DFT results

CaBi₂, (001) slab, about 9 Å thick, with lanthanum in place of the outermost calcium by r²SCAN (remark: doubtful) → density of electronic states g(E) within roughly 0.2 eV on either side of the Fermi level 0.489 states/eV per atom
In₂ScAlO₆ (R3) by PBEsol → C33 250.0 GPa, C44 75.07 GPa, highest Γ-point phonon frequency of the simulation cell 631.0 cm⁻¹, polycrystalline Poisson's ratio ν (Hill average) 0.316, aggregate compressional wave velocity VP 7.026 km s⁻¹, polycrystalline shear wave velocity 3.643 km s⁻¹
SrPdCdGa₂ (P4/nmm) by PET-OMat-S (machine-learned potential) → C44 23.13 GPa
InAl2Sb3 (P3m1), (11-20) surface, 9.0 Å film by SCAN → VBM depth below vacuum 4.96 eV
ordered Mo₀.₅W₀.₅O₃ (P4mm), neutral oxygen vacancy (next to 1 W), 32-atom supercell by PBEsol → maximum host-atom displacement 0.412 Å
SnPb₃S₂Se₂, nanosheet by HSE06 (remark: doubtful) → VBM depth below vacuum 4.57 eV
Na2SrGeS4 (I-42m) by r²SCAN0 → computed electronic band gap 4.68 eV; vs measured: Na2SrGeS4 (R3c): optical gap 3.8 eV (at an unstated temperature, from the absorption edge)
zinc-blende InSb (F-43m), As substituting for Sb, 1 in 16 by PET-MAD-S 1.6 (machine-learned potential) → substitution energy E_sub -0.15 eV
ordered Mg₀.₄Zn₀.₆S (11-20) (R3m), 7.7 Å slab by PBE+D3(BJ) → VBM depth below vacuum 6.17 eV
B1 NaCl (110), 21.8 Å slab by HSEsol → computed electronic band gap 5.69 eV; vs measured: bulk NaCl (NaCl structure, Fm-3m): band gap 8.5 eV (approximate value)
osbornite (TiN) by revPBE → density of electronic states g(E) within roughly 0.2 eV on either side of the Fermi level 0.435 states/eV per atom, Fermi-surface average of vF 6.890 10⁵ m/s
Cu₂Al₃ (101) (I4/mmm), 5.4 Å slab by PET-MAD-S 1.6 (machine-learned potential) → surface energy γ 1.31 J m⁻²
Hf₂ZrS₂Se₄ (Cm) by PBE+D3(BJ) → lattice constant a 19.14 Å, b lattice parameter 3.689 Å, unit cell dimension c 5.994 Å, density 6.499 g cm⁻³, mean NN distance 2.597 Å, β angle of the conventional unit cell 90.71 deg
Ir₄Ni₄Ge₃Si₅ (Pm) by PBEsol → computed electronic band gap 0.00 eV
NbMoS₄ (Cm), nanosheet, 1 monolayer by optB88-vdW → density of electronic states g(E) within roughly 0.2 eV on either side of the Fermi level 0.471 states/eV per atom
GeSiN₂O (001) (P2₁), 9.7 Å slab by RPBE → VBM depth below vacuum 6.32 eV
H₂Cd₂O₂BrCl (11-20) (P3m1), 3.7 Å slab by PBEsol → VBM depth below vacuum 7.39 eV
Co₆Pd (C2/m) by MEAM (force field) → Voigt–Reuss–Hill shear modulus 102.9 GPa, VRH Young's modulus 269.4 GPa
LiTi₂O₄ (I4₁/amd), neutral oxygen vacancy, 28-atom supercell, elemental reference states by PBEsol → ΔEf 6.07 eV
InGa₃AlP₅ (R3m), neutral phosphorus vacancy (site 3 of 5), 40-atom supercell by r²SCAN+D3(BJ)-ATM (remark: doubtful) → total spin magnetic moment of the cell 1 μB
rhombohedral CrBr₃, nanosheet, 1 monolayer by HSEsol → net magnetic moment μ 0.75 μB per atom
rutile RuO₂ (001), 20.1 Å slab by r²SCAN → surface energy γ 2.00 J m⁻²
Os4Cd3Si3 (C2/m), (100) surface, 14.0 Å film by r²SCAN → surface energy γ 1.27 J m⁻²
Sr3LaSi8 (R32), Ge substituting for Si (site 1 of 2), 1 in 16 by optB88-vdW → density of electronic states g(E) within roughly 0.4 eV on either side of the Fermi level 0.349 states/eV per atom